First-principles data

compound & space group & system & theory & remark & result & experiment \\
\hline
RuSeTe & P213 & (0 0 1) face, 6.2 Å film & DFT (r2SCAN) & - & electron affinity χ 4.29 eV & - \\
MgPtCuIn & F-43m & (1 1 0) face, 11.2 Å film & HSEsol & - & workfunction 4.27 eV & - \\
gamma-titanium aluminide & P4/mmm & - & r2SCAN-L & - & density of electronic states g(E) within roughly 0.4 eV on either side of the Fermi level 0.867 states/eV per atom & - \\
MgGa5 & R32 & neutral Mg vacancy, 24-atom cell & OFR2 & - & density of electronic states g(E) within roughly 0.4 eV on either side of the Fermi level 0.374 states/eV per atom & - \\
Sr2ZnO3 & Immm & phosphorus-for-oxygen substitution (PO) (next to 1 Zn), 1 in 15 & DFT (r2SCAN) & - & net spin magnetisation per cell 1 μB; maximum local spin moment 0.365 μB & - \\
Pd2AuAg2In2 & C2/m & (1 0 0) face, 13.7 Å film & DFT (r2SCAN) & - & average nearest-neighbor distance ⟨dNN⟩ 2.779 Å; geometric slab thickness excluding atomic radii 13.03 Å; min. internuclear distance 2.719 Å & - \\
tribarium silicate (Ba3SiO5) & I4/mcm & manganese-for-silicon substitution (MnSi), 1 in 4 & DFT (r2SCAN) & - & net spin magnetisation per cell 3 μB; maximum local spin moment 2.348 μB & - \\
EuCd2Sb2 & P-3m1 & (10-11) surface, 10.7 Å film & PBEsol+SOC & - & γ_surf 0.39 J m⁻² & - \\
Sc3Pd2Al3Si & P-62m & (10-10) surface, 6.1 Å film & PET-MAD-S 1.6 (machine-learned potential) & - & γ_surf 1.64 J m⁻² & - \\
zinc selenide (ZnSe) & R3m & (11-20) face, 6.0 Å film & HISS & - & E_vac − E_VBM 6.73 eV & ZnSe (F-43m): ionisation energy 6.7 eV (approximate) \\
Na2ZnSnS4 & I-42m & - & DFT-PBEsol & - & unit cell dimension a 5.439 Å; unit cell dimension c 13.26 Å; ρ_calc 3.034 g cm⁻³; average nearest-neighbor distance ⟨dNN⟩ 2.446 Å; average bond length from Na to its 4 closest atoms 2.713 Å & - \\
Ba3CaMg & Cmcm & (0 0 1) face, 6.2 Å film & DFT (r2SCAN) & - & average nearest-neighbor distance ⟨dNN⟩ 3.680 Å; geometric slab thickness excluding atomic radii 3.470 Å; min. internuclear distance 3.560 Å & - \\
palmierite-type strontium orthovanadate & - & iridium-for-strontium substitution (Ir(Sr)) (10-fold site), 1 in 6 & hybrid DFT (HSE06) & - & theoretical maximum bandgap in the neighbourhood of the Fermi energy 2.017 eV; theoretical E_LUMO − E_HOMO 2.017 eV; net spin magnetisation per cell 3 μB & undoped Sr3V2O8 (R-3m): band gap 3.75 eV (powder, UV-vis diffuse reflectance) \\
WNi7 & P-6m2 & neutral vacancy on the nickel sublattice (VNi) (site 1 of 3), 24-atom cell, W-rich & hybrid DFT (HSE06) & doubtful: it includes the strain energy of another functional's geometry & defect formation energy 1.20 eV & - \\
MnFe2PtCo2 & P2/m & - & PBEsol+DMFT & - & maximum long-time d-shell magnetic moment in the paramagnetic phase 3.693 μB; largest instantaneous d-shell moment m_inst 3.827 μB & - \\
Au4Ag3 & Immm & (010) surface, 10.2 Å film & DFT (r2SCAN) & - & workfunction 4.61 eV & - \\
EuCuOSe & P4/nmm & (1 0 0) face, 5.9 Å film & hybrid DFT (HSE06) & - & magnetization M 1.52 μB per atom & - \\
Ti2RhPtGa2 & P-6m2 & Nb substituting for Ti, 16.7% Nb & DFT-PBEsol & - & density of electronic states g(E) within roughly 0.4 eV on either side of the Fermi level 0.562 states/eV per atom & - \\
Ag4Cu & P4/mmm & (1 1 0) face, 6.1 Å film & hybrid DFT (HSE06) & doubtful: it includes the strain energy of another functional's geometry & γ_surf 0.92 J m⁻² & - \\
Hf2Mo2C3 & C2/m & - & DFT (r2SCAN) & - & cell volume per atom 12.7 Å³ per atom & - \\
Ti2Co3Ga & P-3m1 & (10-10) face, 10.6 Å film & r2SCAN+rVV10 & doubtful & workfunction 4.23 eV & - \\
Ta2Sn3SSe9 & P1 & neutral vacancy on the selenium sublattice (VSe) (site 1 of 9), 30-atom cell, from the pure elements & r2SCAN+D3(BJ) & - & defect formation energy 2.28 eV & - \\
Mn2Fe5Co & P-6m2 & (11-20) face, 3.7 Å film & hybrid DFT (HSE06) & doubtful: the cells may differ in a second way, such as a distortion that only some of them made, so their differences needn't come from the stated change & workfunction 3.53 eV & - \\
BaGa2Te4 & Cccm & - & MACE-MPA-0 (machine-learned potential) & - & compression modulus 19 GPa & - \\
Sr2Au & I4/mcm & lithium-for-gold substitution (LiAu), 1 in 8 & DFT-PBEsol & - & density of electronic states g(E) within roughly 0.4 eV on either side of the Fermi level 0.811 states/eV per atom & - \\
In2Ga3P2Sb3 & Cm & (0 1 0) face, 8.5 Å film & r2SCAN+D3(BJ)-ATM & - & γ_surf 0.63 J m⁻² & - \\
SrCoRuGe2 & I-4m2 & - & r2SCAN+rVV10 & - & density of electronic states g(E) within roughly 0.2 eV on either side of the Fermi level 0.498 states/eV per atom & - \\
YCuP & P-6m2 & (11-20) surface, 5.8 Å film & v2-sregTM & - & density of electronic states g(E) within roughly 0.2 eV on either side of the Fermi level 0.500 states/eV per atom & - \\
Ta3In2Se6 & R32 & (10-11) face, 10.1 Å film & DFT (LDA) & - & density of electronic states g(E) within roughly 0.2 eV on either side of the Fermi level 0.401 states/eV per atom & - \\
Pb2AuI7 & P-1 & (1 0 0) face, 8.6 Å film & hybrid DFT (HSE06) & - & E_vac − E_VBM 6.57 eV & - \\
Zr3CuAl3Ge2 & P-62m & neutral Al-on-Ge antisite, 27-atom cell & TM & - & density of electronic states g(E) within roughly 0.4 eV on either side of the Fermi level 0.393 states/eV per atom & - \\
gallium niobate (GaNbO4) & Pnc2 & - & DFT-PBEsol & - & shear modulus (VRH average) 69.08 GPa; Young's modulus (Voigt–Reuss–Hill average) 184.9 GPa; Poisson's ratio (Hill) 0.338; longitudinal wave speed cL in a polycrystal 6.914 km/s; transverse sound velocity vt of the polycrystalline aggregate 3.420 km/s & - \\